Calculated properties

r2SCAN meta-GGA predicts that hexagonal AlW₂TiC₂ (P6₃/mmc) has a lattice constant a of 2.982 Å, a lattice constant c of 18.86 Å, a density of 10.67 g/cm³, a mean distance to the nearest neighbour of 2.237 Å, a shortest distance from Ti to its first shell of neighbours of 2.148 Å and a longest distance from Ti to its first shell of neighbours of 2.148 Å.
r2SCAN+rVV10 gives beta-PbO (ε_biax = +3.6% in the (100) plane) a lattice constant a of 5.802 Å, a lattice constant b of 5.701 Å, a lattice constant c of 4.891 Å, a density of 9.164 g/cm³, a mean distance to the nearest neighbour of 2.228 Å and a shortest distance from O to its first shell of neighbours of 2.228 Å. In experiments on PbO (Pbcm), a = 5.891, b = 5.489, c = 4.775 Å (diffraction, on the paper's own axes). In experiments on unstrained PbO (massicot (orthorhombic), Pbcm), the density is 9.64 g/cm³.
HSE06+D3 predicts that monoclinic SiTe (C2) (under uniaxial strain of +1% in the [100] direction) has a lattice constant a of 8.828 Å, a lattice constant b of 4.065 Å, a lattice constant c of 7.368 Å, a density of 4.154 g/cm³, a mean distance to the nearest neighbour of 2.453 Å and a shortest distance from Te to its first shell of neighbours of 2.524 Å.
r2SCAN meta-GGA gives Ga4AlN2As3 (R3m) (+2% uniaxial strain along [1-100]) a lattice constant a of 3.718 Å, a lattice constant c of 45.43 Å, a density of 5.197 g/cm³, a mean distance to the nearest neighbour of 2.166 Å, a shortest distance from As to its first shell of neighbours of 2.344 Å and a longest distance from As to its first shell of neighbours of 2.442 Å.
HSE06 hybrid DFT gives monoclinic Hg₂PdK₂Cl₈ (C2/m) (ε_biax = +1.5% in the (100) plane) a lattice constant a of 11.28 Å, a lattice constant b of 7.016 Å, a lattice constant c of 10.28 Å, a density of 3.689 g/cm³, a mean distance to the nearest neighbour of 2.465 Å and a shortest distance from K to its first shell of neighbours of 3.307 Å.
r2SCAN+rVV10 predicts that monoclinic ReTa₄Te₁₀ (Cm) (ε_biax = -1% in the (001) plane) has a lattice constant a of 20.04 Å, a lattice constant b of 3.617 Å, a lattice constant c of 11.05 Å, a density of 9.126 g/cm³, a mean distance to the nearest neighbour of 2.748 Å and a shortest distance from Re to its first shell of neighbours of 2.696 Å.
r2SCAN meta-GGA predicts that monoclinic MoWY₂Ge₂C (Cm) (under uniaxial strain of +1.5% in the [001] direction) has a lattice constant a of 11.14 Å, a lattice constant b of 3.827 Å, a lattice constant c of 7.269 Å, a density of 8.003 g/cm³, a mean distance to the nearest neighbour of 2.341 Å and a shortest distance from Ge to its first shell of neighbours of 2.571 Å.
r2SCAN meta-GGA predicts that cubic Ti₃Fe₄Si (Im3̄m) (under 10 GPa pressure) has a lattice constant a of 5.684 Å, a density of 7.147 g/cm³, a mean distance to the nearest neighbour of 2.461 Å, a shortest distance from Ti to its first shell of neighbours of 2.461 Å, a longest distance from Ti to its first shell of neighbours of 2.461 Å and a change in volume of -4.036 %.
r2SCAN+D3(BJ) gives monoclinic GaSeF (C2/m) (remark: doubtful: two programs disagree under rev-vdW-DF2) a lattice constant a of 12.44 Å.
r2SCAN meta-GGA gives tetragonal NiMn₄Ta₅ (P4/mmm) (under 16 GPa pressure) a lattice constant a of 2.996 Å, a lattice constant c of 14.92 Å, a density of 14.67 g/cm³, a mean distance to the nearest neighbour of 2.586 Å, a shortest distance from Ta to its first shell of neighbours of 2.575 Å and a longest distance from Ta to its first shell of neighbours of 2.600 Å.
r2SCAN meta-GGA predicts that trigonal Al₂GaN₂As (P3m1) has a lattice constant a of 3.372 Å, a lattice constant c of 16.95 Å, a density of 4.510 g/cm³ and a mean distance to the nearest neighbour of 2.010 Å.
r2SCAN+rVV10 predicts that monoclinic NiPS₃ (C2/m) (under uniaxial strain of +1% in the [100] direction) has a lattice constant a of 5.857 Å, a lattice constant b of 10.02 Å, a lattice constant c of 6.624 Å, a density of 3.325 g/cm³, a mean distance to the nearest neighbour of 2.114 Å and a shortest distance from Ni to its first shell of neighbours of 2.442 Å. When NiPS3 (monoclinic layered, C2/m) is measured, a = 5.815, b = 10.087, c = 6.627 Å (powder XRD, on the paper's own axes).
r2SCAN meta-GGA predicts that Cr2C (Fddd) (-3% biaxial strain in the (001) plane) has a lattice constant a of 3.970 Å, a lattice constant b of 7.139 Å, a lattice constant c of 14.34 Å, a density of 7.585 g/cm³, a mean distance to the nearest neighbour of 2.081 Å and a shortest distance from C to its first shell of neighbours of 2.042 Å.
r2SCAN meta-GGA gives IrPd2 (I4/mmm) (at 8 GPa) a lattice constant a of 2.729 Å, a lattice constant c of 11.48 Å, a density of 15.73 g/cm³, a mean distance to the nearest neighbour of 2.697 Å, a shortest distance from Ir to its first shell of neighbours of 2.697 Å and a longest distance from Ir to its first shell of neighbours of 2.729 Å.
r2SCAN meta-GGA predicts that monoclinic Ir₃Se₂Te₄ (C2/m) (under uniaxial strain of -0.75% in the [100] direction) has a lattice constant a of 19.43 Å, a lattice constant b of 3.946 Å, a lattice constant c of 5.301 Å, a density of 10.18 g/cm³, a mean distance to the nearest neighbour of 2.572 Å and a shortest distance from Te to its first shell of neighbours of 2.584 Å.
r2SCAN meta-GGA gives trigonal V₂NiCoP₄ (P3̄m1) a lattice constant a of 3.275 Å, a lattice constant c of 10.93 Å, a density of 5.614 g/cm³ and a mean distance to the nearest neighbour of 2.297 Å.